First-principles data

formula, space group, system, functional, remark, result, lab value
AlAuGeSe4, I-4, -, PBEsol, -, mass density 6.040 g/cm^3; average nearest-neighbor distance 2.425 Å; unit cell dimension a 5.641 Å; c-axis lattice parameter 10.59 Å; average Au-site bond length (4 nearest neighbors) 2.573 Å, -
InSbTe2, P4/mmm, -, r2SCAN, -, mass density 6.606 g/cm^3; average nearest-neighbor distance 3.120 Å, -
Ni3Ti, Pmmn, -, r2SCAN, -, mass density 8.094 g/cm^3; average nearest-neighbor distance 2.492 Å; unit cell dimension a 4.069 Å; cell parameter along the b axis 5.056 Å; c-axis lattice parameter 4.466 Å; minimum distance from Ni to any other atom 2.479 Å, -
low-cristobalite AlO4P, C2221, -, r2SCAN, -, mass density 2.292 g/cm^3; average nearest-neighbor distance 1.559 Å; unit cell dimension a 7.101 Å; cell parameter along the b axis 7.112 Å; c-axis lattice parameter 6.998 Å; minimum distance from Al to any other atom 1.736 Å, "density = 2.28 g/cm³ (orthorhombic (pseudotetragonal), calculated from X-ray cell), a = 7.103, b = 7.096, c = 7.011 Å (orthorhombic alpha-cristobalite type, C2221 setting, powder XRD, on the paper's own axes)"
CCdHf2Mn, P4/mmm, -, r2SCAN, "doubtful: a missing or small moment may come from starting with too little spin, or none", mass density 11.38 g/cm^3; average nearest-neighbor distance 2.253 Å; unit cell dimension a 4.584 Å; c-axis lattice parameter 3.726 Å; average Hf-site bond length (2 nearest neighbors) 2.292 Å, -
As3Na4PTl4, P1, -, r2SCAN, -, mass density 5.776 g/cm^3; average nearest-neighbor distance 2.803 Å; unit cell dimension a 5.641 Å; cell parameter along the b axis 8.324 Å; c-axis lattice parameter 8.639 Å; average Tl-site bond length (4 nearest neighbors) 2.824 Å, -
Ag3Ni2, I4/mmm, -, r2SCAN, -, mass density 10.06 g/cm^3; average nearest-neighbor distance 2.586 Å; unit cell dimension a 2.824 Å; c-axis lattice parameter 18.26 Å; average Ag-site bond length (12 nearest neighbors) 2.838 Å, -
F8K6Sr, R-3, -, r2SCAN, -, mass density 2.816 g/cm^3; average nearest-neighbor distance 2.505 Å; unit cell dimension a 10.76 Å; c-axis lattice parameter 8.361 Å; average K-site bond length (7 nearest neighbors) 2.819 Å, -
HfZr7C4As, R3m, -, r2SCAN, -, mass density 6.785 g/cm^3; average nearest-neighbor distance 2.312 Å; unit cell dimension a 6.755 Å; c-axis lattice parameter 17.47 Å; average As-site bond length (6 nearest neighbors) 2.597 Å, -
B4NPSb2, R3m, -, r2SCAN, -, mass density 5.030 g/cm^3; average nearest-neighbor distance 1.930 Å; unit cell dimension a 3.401 Å; c-axis lattice parameter 32.79 Å; average B-site bond length (first coordination sphere) 2.061 Å, -
Cu2GeS4Zn, Ama2, -, r2SCAN, -, mass density 4.330 g/cm^3; average nearest-neighbor distance 2.259 Å; unit cell dimension a 7.765 Å; cell parameter along the b axis 7.474 Å; c-axis lattice parameter 10.40 Å; average Ge-site bond length (4 nearest neighbors) 2.311 Å, "Cu2GeS4Zn (orthorhombic, Pmn21): density = 4.35 g/cm³"
B2Ni3Sm, P6/mmm, -, PBEsol, -, mass density 8.732 g/cm^3; average nearest-neighbor distance 2.225 Å; unit cell dimension a 5.089 Å; c-axis lattice parameter 2.951 Å; average Ni-site bond length (4 nearest neighbors) 2.082 Å, -
LuMn2Sn2, I4/mmm, -, PBEsol, not the ground state, mass density 8.599 g/cm^3; average nearest-neighbor distance 2.721 Å; unit cell dimension a 4.161 Å; c-axis lattice parameter 11.65 Å; average Lu-site bond length (16 nearest neighbors) 3.413 Å, -
SeSi, C2/m, -, rVV10, -, "mass density 3.367 g/cm^3; average nearest-neighbor distance 2.345 Å; unit cell dimension a 4.809 Å; cell parameter along the b axis 12.23 Å; c-axis lattice parameter 4.005 Å; ∠(a, c) of the conventional cell 116.3 degrees", -
Ba2Cu4GaIn3, P-4m2, -, PBEsol, -, mass density 7.032 g/cm^3; average nearest-neighbor distance 2.794 Å; unit cell dimension a 4.700 Å; c-axis lattice parameter 10.08 Å; average Cu-site bond length (first coordination sphere) 2.639 Å, -
Bi2Sb2Se3Te3, R-3m, R-3m order with 20% unlike pairs, r2SCAN+D3(BJ), -, mass density 6.912 g/cm^3; average nearest-neighbor distance 2.961 Å; unit cell dimension a 4.211 Å; c-axis lattice parameter 120.3 Å, -